Computed values

DFT-PBE gives F6Hg2Sn (C2/m) an average volume per atom of 20.6 Å^3/atom. r2SCAN+U predicts that LiZnFeV2O8 (Cm) has a magnetic moment per atom of 0.00 Bohr magnetons per atom. DFT-r2SCAN gives Cs2IrO6Sn (P-3m1) a volumetric mass density of 5.67 g/cm³, a cohesive energy Ec of 4.18 eV/atom and a N(EF) of 0.421 per eV per atom. r2SCAN+D4 predicts that Ag2CO3 (P2_1/m) has a volumetric mass density of 6.25 g/cm³ and a formation energy with respect to competing phases of -87 meV per atom. As measured, it has a density of 6077 kg/m³ (298 K). DFT-r2SCAN gives Li4Rb2Te3 (I4/mmm) a K0 of 21 GPa. r2SCAN+rVV10 predicts that BiMn3Rh4 (I4/mmm) has a maximum local magnetic moment of 4.03 μB, a magnetisation μ0M of 1.37 T, an absolute value of the spin polarization at EF of 70 % and an energy gain of the FM state over the most stable alternative spin configuration of 24 meV per magnetic atom. DFT-r2SCAN gives CuF6Rh (R-3) a volumetric mass density of 5.09 g/cm³, a formation energy with respect to competing phases of -58 meV per atom and a cohesive energy Ec of 3.61 eV/atom. DFT-r2SCAN gives MgTi2O2 (R-3m) a magnetic moment per atom of 0.00 Bohr magnetons per atom. DFT-PBE gives La5Ni4P5 (R-3m) a ΔHf of -1.24 eV/atom. DFT-r2SCAN gives LiAlS2 (P212121) a magnetic moment per atom of 0.00 Bohr magnetons per atom. DFT-PBE gives Ca2Sb (I4/mmm) an average volume per atom of 31.9 Å^3/atom. Experiment gives Ca2Sb (I4mm) a volume of 30.04 Å³/atom (diffraction). r2SCAN+rVV10 gives MnSe (P6_3mc) a volumetric mass density of 4.52 g/cm³ and a cohesive energy Ec of 3.99 eV/atom. Measurements on MnSe (Fm-3m) find a cohesive energy of 680 kJ/mol (heats of formation). Measurements on MnSe (cubic, Fm-3m) find a density of 5.45 g/cm³ (298 K).